Q: What does DFT-PBEsol give for RhCuAl2 (P3m1) (on the lattice of AgCuAl2)?
A: The bulk resistivity at room temperature is 16 μΩ·cm.

Task: estimate the DFT-r2SCAN result for TiSb₂ (titanium antimonide) (I4/mcm, tetragonal) (biaxially strained by +1.5% in the (001) plane) (remark: doubtful).
Answer: bulk resistivity at room temperature 57 μΩ·cm

Experimentally, unstrained TiH2 (Fm-3m) has a resistivity of 71 μΩ cm (polycrystal, 298 K, AC impedance at 10 Hz).
Q: What does DFT-r2SCAN give for epsilon-TiH₂ (I4/mmm, tetragonal) (under +1.12% shear between [001] and [110])?
A: The bulk resistivity at room temperature is 21 μΩ·cm.

Measurements on YIn3 (Pm-3m) at ambient pressure find a resistivity of 8 μΩ cm (single crystal, 295 K, four-wire resistance).
Task: estimate the DFT-PBEsol result for AuCu3-type YIn₃ (Pm-3m, cubic) (at 8 gigapascals).
Answer: bulk resistivity at room temperature 10 μΩ·cm

Experimentally, Ni2B (I4/mcm) has a resistivity of 14 μΩ cm (298 K).
Task: estimate the DFT-PBEsol result for Ni₂B (nickel boride) (I4/mcm, tetragonal).
Answer: bulk resistivity at room temperature 8 μΩ·cm

Q: What does DFT-PBEsol give for Ti₂CN (P4/mmm, tetragonal)?
A: The bulk resistivity at room temperature is 14 μΩ·cm.

In experiments on TiN (Fm-3m), the resistivity is 25 μΩ cm (bulk).
Task: estimate the DFT-PBEsol result for rock-salt TiN.
Answer: bulk resistivity at room temperature 14 μΩ·cm

In the lab, TiAl3 (I4/mmm) shows a resistivity of 20 μΩ cm (film, approximate value).
Task: estimate the DFT-r2SCAN result for D022 TiAl3 (I4/mmm) (at 6 GPa).
Answer: bulk resistivity at room temperature 8 μΩ·cm

In experiments on Zn (P63/mmc), the resistivity is 6.1 μΩ cm (293 K, commercial zinc, about 0.1% Pb).
Q: What does DFT-r2SCAN give for hcp Zn (P63/mmc)?
A: The bulk resistivity at room temperature is 5 μΩ·cm.

Task: estimate the DFT-r2SCAN result for TaW₂N₃ (tantalum tungsten nitride) (P-6m2, hexagonal) (remark: doubtful).
Answer: bulk resistivity at room temperature 62 μΩ·cm

In experiments on unstrained ZrC (NaCl type (B1), Fm-3m), the resistivity is 64 μΩ cm (298 K).
Q: What does DFT-PBEsol give for rock-salt ZrC (biaxially strained by -1.5% in the (001) plane)?
A: The bulk resistivity at room temperature is 14 μΩ·cm.

Task: estimate the DFT-PBEsol result for B2 MgLa (Pm-3m, cubic) (uniaxial [001] strain of +1%).
Answer: bulk resistivity at room temperature 42 μΩ·cm

Experiment gives unstrained Li (Im-3m) a resistivity of 9.35 μΩ cm (298 K).
Task: estimate the DFT-r2SCAN result for Li (Im-3m, cubic) (biaxially strained by -0.75% in the (111) plane).
Answer: bulk resistivity at room temperature 10 μΩ·cm

When Cu (Fm-3m) at ambient pressure is measured, the resistivity is 1.67 μΩ cm (293 K, bulk).
Task: estimate the DFT-r2SCAN result for fcc Cu (at 16 gigapascals).
Answer: bulk resistivity at room temperature 1 μΩ·cm

Experiment gives YB2 (P6/mmm) a resistivity of 39 μΩ cm (298 K).
Task: estimate the DFT-r2SCAN result for AlB2-type YB₂.
Answer: bulk resistivity at room temperature 15 μΩ·cm

Task: estimate the DFT-PBEsol result for ZrNb₂C₃ (zirconium niobium carbide) (P-3m1, trigonal) (at the lattice parameters of TaNb₂C₃).
Answer: bulk resistivity at room temperature 18 μΩ·cm

Task: estimate the DFT-PBEsol result for Nb3Ir (Pm-3n).
Answer: bulk resistivity at room temperature 39 μΩ·cm

Q: What does DFT-PBEsol give for hexagonal ReB₂?
A: The bulk resistivity at room temperature is 6 μΩ·cm.

Task: estimate the DFT-r2SCAN result for La₃ScN (lanthanum scandium nitride) (Pm-3m, cubic).
Answer: bulk resistivity at room temperature 45 μΩ·cm

When ScAs (Fm-3m) is measured, the resistivity is 219 μΩ cm (powder, 300 K, four-lead).
Q: What does DFT-r2SCAN give for rock-salt ScAs (Fm-3m)?
A: The bulk resistivity at room temperature is 17 μΩ·cm.

Experiment gives Mo (Im-3m) at ambient pressure a resistivity of 5.17 μΩ cm (273 K).
Task: estimate the DFT-r2SCAN result for Mo (Im-3m, cubic) (at 5 gigapascals).
Answer: bulk resistivity at room temperature 5 μΩ·cm

Task: estimate the DFT-PBEsol result for the Ir-Cu compound IrCu (P4/mmm, tetragonal).
Answer: bulk resistivity at room temperature 15 μΩ·cm

In the lab, unstrained NbN (cubic, Fm-3m) shows a resistivity of 58 μΩ cm.
Q: What does DFT-PBEsol give for WC-type NbN (biaxially strained by -2% in the (11-20) plane) (remark: doubtful)?
A: The bulk resistivity at room temperature is 23 μΩ·cm.

Task: estimate the DFT-PBEsol result for HfTi₂C₃ (hafnium titanium carbide) (I4/mmm, tetragonal).
Answer: bulk resistivity at room temperature 20 μΩ·cm